Calculated properties

PBEsol gives InGa4AlP6 (space group R3) (+1% biaxial strain in the (0001) plane) a strain normal to the (0001) plane of -0.427 %. PBE predicts that Sc2InAl2N5 (space group R-3m) (remark: without LO-TO splitting) has a highest zone-center phonon of 700 cm-1. PBE0 gives the hafnium zirconium titanium oxide Hf2ZrTiO8 (space group I-4, no. 82) a computed band gap of 5.79 eV. rev-vdW-DF2 predicts that Ge2Sc2Te5 (space group P-3m1) has a volume of 28.5 Å³/atom. r2SCAN predicts that Y2Fe17C3 (space group R-3m) has a density of states within about 0.4 eV of the Fermi level of 0.539 states/eV per atom, a spin polarisation near the Fermi level of -5.20 % and a largest spin moment on one atom of 2.818 μB. LDA gives the molybdenum tin sulfide Mo3SnS8 (space group Pmm2, no. 25) (remark: doubtful: the average over energy may be far from the value at the Fermi level itself, and can even change the other way) a density of states within about 0.4 eV of the Fermi level of 0.224 states/eV per atom. MACE-MPA-0 (machine-learned potential) predicts that Mn3Co3Sn2 (space group P-4m2) (-2.4% biaxial strain in the (001) plane) has an energy relative to the unstrained cell of 9.722 meV/atom and a mean in-plane stress, positive in tension of -4.957 GPa. PBE gives Nb5MoC3O3 (space group P3m1) (on the lattice of Nb5MoC3N3) a computed band gap of 0.00 eV. PET-OMAD-S (machine-learned potential) gives MoPt2-type VNi2 (under biaxial strain of -1.5% in the (100) plane) a volume of 10.8 Å³/atom. Experimentally, unstrained VNi2 (Immm) has a volume of 11.57 Å³/atom (diffraction). MACE-MPA-0 (machine-learned potential) gives the La-Mn-Al compound LaMn4Al8 (space group I4/mmm, no. 139) (under biaxial strain of -2.25% in the (001) plane) a volume of 15.1 Å³/atom. PBE gives a sheet of SnGeSe4 (-2.4% biaxial strain in its plane) a lowest optical phonon at the zone centre (negative if imaginary) of 67.72 cm⁻¹. PBE0@PBE gives Hg1 Se2 Te2 Zn3 (space group Pmm2, no. 25) (ε_[100] = +1.5%, uniaxial) a computed smallest direct gap of 1.966 eV. LDA predicts that hexagonal Mg2Ni (space group P6_222, no. 180) (under biaxial strain of -1.2% in the (11-20) plane) has a density of states within about 0.4 eV of the Fermi level of 0.487 states/eV per atom. rSCAN gives rock-salt GeS (space group Fm-3m) a computed band gap of 0.00 eV. Experiment gives GeS (orthorhombic, Pnma) a band gap of 1.74 eV (4.2 K). PBE+U gives Gd2 Ge2 Re3 Si2 (space group P2_1/c, no. 14) a formation energy of -0.41 eV/atom. SevenNet-l3i5+D3(BJ) (machine-learned potential) predicts that the lead zirconium bromide PbZrBr6 (space group P312, no. 149) has a volume of 34.4 Å³/atom.